Simulation summary

Crystal, Symmetry, System, Method, Remark, Result, measured
K₂Mg(CO₃)₂, "R3̄m, #166", -, optB88-vdW, -, C33 66.1 GPa; C44 9.5 GPa; C66 60.5 GPa, -
Rb₂CuCl₄, "Cmce, #64", -, RPBE, -, calculated bandgap energy 0.6 eV, -
Ba₂GdInTe₅, "Cmc2₁, #36", -, GGA-PBEsol, -, volume per atom 35 Å³/atom, "volume 35.32 Å³/atom (153 K, diffraction)"
cubic Laves phase LaIr₂, -, -, GGA-PBEsol, -, volume per atom 19 Å³/atom, volume 18.92 Å³/atom (diffraction)
siderite (FeCO3), R-3c, on the r2SCAN+U structure, RPA, from ferromagnetic bcc Fe and O₂ molecules, ΔEf -1.5 eV/atom, "formation enthalpy -740.57 kJ/mol (siderite, 298 K)"
wurtzite CdSe, -, -, revPBE, -, orientation-averaged shear modulus G 14.5 GPa; aggregate Young's modulus 38.8 GPa; isotropic Poisson's ratio 0.340; C11 60.9 GPa; C12 33.2 GPa; C13 26.7 GPa, "shear modulus 15.3 GPa, Young's modulus 41 GPa (polycrystal, 298 K), Poisson's ratio 0.38 (polycrystal, 295 K, from pulse-echo speeds of sound), C11 70.46 GPa (hexagonal, single crystal, 298 K), C12 45.2 GPa (hexagonal, point group 6mm, single crystal), C13 39.26 GPa (single crystal, 300 K)"
Ba2CuTeO6, C2/m, -, optB86b-vdW, -, lattice constant a 10.301 Å; b 5.721 Å; lattice constant c 10.202 Å; crystallographic angle β 107.58 degrees, -
BiCu3S3, P212121, -, AM05, without LO-TO splitting, highest optical phonon frequency at Γ 357 cm⁻¹, "BiCu3S3 (P212121): highest zone-centre phonon 331 cm⁻¹ (film, Raman)"
ottemannite Sn₂S₃, -, -, r2SCAN0, -, ΔEf -0.5 eV/atom, formation enthalpy -63 kcal/mol (298 K)
AlSb, "F4̄3m, #216", -, "MACE-MPA-0 (a learned potential that was trained on PBE), at its own relaxed structure and not DFT's", -, volume per atom 30 Å³/atom, volume 28.86 Å³/atom (diffraction)
inverse spinel CuFe₂O₄, "Imma, #74", at the r2SCAN geometry, HSE, on the structure from r²SCAN, ε∞ 5.46, -
rock-salt CsF, -, -, r2SCAN0, "of the electrons alone, at long wavelengths", index of refraction 1.48; optical birefringence 0.000, refractive index 1.484 (at 589 nm)